Calculated properties

crystal & symmetry & functional & volume [Å³ per atom] & experiment \\
\hline
Mg2AlBiO6 & R3 & MS-PBEl & 11 & - \\
Hf2CdC & R3m & HSE03 & 18 & - \\
PbGeSeTe & R3m & PBEsol+SOC & 27 & - \\
rock-salt SnTe & - & LAK & 35 & volume 31.11 Å³/atom (diffraction) \\